{"compound": "Na2Mn2CuP2Cl", "space_group": "P4/nmm", "method": "r2SCAN+rVV10", "volume [Å³ per atom]": 17.9}
{"compound": "potassium magnesium nickel fluoride (K2MgNiF6)", "space_group": "P4/mmm", "method": "r2SCAN+U fit to orders, Monte Carlo", "Néel temperature by the fit to orders [K]": 77}
{"compound": "Mn3W2Br12", "space_group": "C2/m", "method": "r2SCAN+U+rVV10", "density [g/cm³]": 4.91}
{"compound": "Ag2BiNbO6", "space_group": "R3", "method": "r2SCAN", "volume [Å³ per atom]": 14.1}
{"compound": "KBaBiCl6", "space_group": "P-31c", "method": "HSE06", "calculated least direct gap [eV]": 4.87}
{"compound": "lead hafnium fluoride (PbHfF7)", "space_group": "P1", "method": "r2SCAN", "volume [Å³ per atom]": 15.2}
{"compound": "K2AgMnCl6", "space_group": "I4/m", "method": "r2SCAN+U", "volume [Å³ per atom]": 25.1}
{"compound": "BaCu2HfSe4", "space_group": "C2/m", "method": "r2SCAN+rVV10", "density [g/cm³]": 6.79, "energy above competing phases [meV/atom]": 2, "cohesive energy [eV/atom]": 4.77}
{"compound": "Cs5V2Sb2As2", "space_group": "C2/m", "method": "r2SCAN+rVV10", "remark": "the magnetic order is undecided", "largest atomic moment [μB]": 1.69, "magnetisation [T]": 0.09, "lead of parallel spins over the best other order [meV per magnetic atom]": 1}
{"compound": "Hf3Rh3Sb2As", "space_group": "Imm2", "method": "HSE06", "calculated band gap [eV]": 1.46}
{"compound": "gadolinium sulfide (Gd3S5)", "space_group": "P1", "method": "PBE", "energy of formation [eV per atom]": -1.94}
{"compound": "tantalum monosulfide", "space_group": "R-3m", "method": "PBE", "volume [Å³ per atom]": 21.4}
{"compound": "Sc3NiPt2Al3 intermetallic", "space_group": "P-62m", "method": "r2SCAN", "energy of formation [eV per atom]": -1.03}
{"compound": "strontium gadolinium indium sulfide (Sr2GdInS4)", "space_group": "I4/mmm", "method": "PBE", "volume [Å³ per atom]": 26.9}
{"compound": "TlAlAs2O6", "space_group": "P312", "method": "r2SCAN", "electronic permittivity by r2SCAN": 3.68}
{"compound": "LuIrBe intermetallic", "space_group": "P6_3/mmc", "method": "r2SCAN", "density [g/cm³]": 12.55, "energy above competing phases [meV/atom]": 30, "cohesive energy [eV/atom]": 5.82, "states at Fermi level [per eV per atom]": 0.51}
{"compound": "silver cobalt bromide (Ag2CoBr4)", "space_group": "I-42m", "method": "r2SCAN+U+rVV10", "energy of formation [eV per atom]": -0.48}
{"compound": "melilite-type Sr2MgGe2O7", "method": "r2SCAN", "net moment [μB per atom]": 0.00}
{"compound": "sodium molybdenum rhenium oxide (NaMoReO6)", "space_group": "F-43m", "method": "PBE", "net moment [μB per atom]": 0.00}
{"compound": "rutile NbO2", "space_group": "P42/mnm", "system": "compare: structure", "method": "PBE", "volume in PBE [Å³ per atom]": 11.98, "formation energy in PBE [eV per atom]": -2.505, "measured": "formation enthalpy = -797 kJ/mol (rutile type); NbO2 (I41/a): volume = 11.71 Å³/atom (diffraction)"}
{"compound": "uranium iridium arsenide (UIr2As2)", "space_group": "P4/nmm", "method": "PBE", "largest atomic moment [μB]": 2.15, "magnetisation [T]": 0.00, "size of the spin polarisation at Fermi level [%]": 0.0, "lead of parallel spins over the best other order [meV per magnetic atom]": 0.0}
{"compound": "LiAgS", "space_group": "F-43m", "method": "r2SCAN+rVV10", "share of S p in the valence edge [%]": 66, "share of Ag d in the valence edge [%]": 32}
{"compound": "Cs2ZrTe2S", "space_group": "Cmcm", "method": "PBE", "density [g/cm³]": 4.04, "cohesive energy [eV/atom]": 3.78}
{"compound": "HfNb2Sn intermetallic", "space_group": "P4_2/mmc", "method": "PBE", "density [g/cm³]": 10.12, "cohesive energy [eV/atom]": 6.04, "states at Fermi level [per eV per atom]": 1.48}
{"compound": "FeAlO2(OH)2", "space_group": "Pm", "method": "r2SCAN+rVV10", "density [g/cm³]": 4.05, "energy above competing phases [meV/atom]": 48, "cohesive energy [eV/atom]": 5.07}
{"compound": "perovskite NdNiO3", "space_group": "Pnma", "method": "r2SCAN+U", "density [g/cm³]": 7.47, "energy above competing phases [meV/atom]": -40, "states at Fermi level [per eV per atom]": 0.02}
{"compound": "spinel magnesium chromite", "method": "r2SCAN", "calculated band gap [eV]": 2.79, "measured": "MgCr2O4 (Fd-3m): band gap = 3.1 eV (nanostructure)"}
{"compound": "sodium cobalt boride (NaCo2B2)", "space_group": "I4/mmm", "method": "r2SCAN", "net moment [μB per atom]": 0.00}
{"compound": "silver trifluoride", "space_group": "R-3c", "method": "HSE06", "energy of formation [eV per atom]": -0.92}
{"compound": "cesium sodium cobalt fluoride (Cs2NaCoF6)", "space_group": "R-3m", "method": "r2SCAN+U", "volume [Å³ per atom]": 17.0}
{"compound": "ZrVFe4Sn2", "space_group": "P4/mmm", "method": "LDA", "density [g/cm³]": 9.37, "states at Fermi level [per eV per atom]": 0.52}
{"compound": "LiYbF4", "space_group": "I41/a", "method": "r2SCAN+rVV10", "energy of formation [eV per atom]": -3.88}